WMoSe4 in Cc, #9, two-dimensional (2D) nanosheet, 1-layer
functional: HSE06@PBE
calculated minimum direct band gap: 2.169 eV
experiment: bulk WMoSe4 (alloy, P63/mmc): smallest direct gap = 1.6 eV (80 K, reflectance)

MgZnSi2O6 in R3, #146
functional: PBE
formation enthalpy: -2.41 eV/atom

Ta2NbRu9 in Cmmm, #65, Pt_Ru defect (site 2 of 4), Pt doping level: 11.1%
functional: TPSS
average DOS within approximately ±0.4 eV of the Fermi level: 0.977 states/eV per atom

YNbO4 in P2/c, #13
functional: MACE-MPA-0+D3(BJ) (machine-learned potential)
lowest optical-branch frequency at the BZ center (negative for an imaginary mode): 134.7 cm^-1

Hf2Ge in I4/mcm, #140
functional: PBEsol
average DOS within approximately ±0.2 eV of the Fermi level: 0.392 states/eV per atom

L11 NiCu(11-20) surface, film thickness 5.0 Å
functional: PBE
workfunction: 4.45 eV

Al3GaSe4 in I-42m, #121
functional: PET-OMat-S (machine-learned potential)
formation enthalpy: -0.37 eV/atom

beta-Li2SO4
functional: PBE
remark: doubtful
direction-averaged hole mass m_h (harmonic mean): 6.707 m₀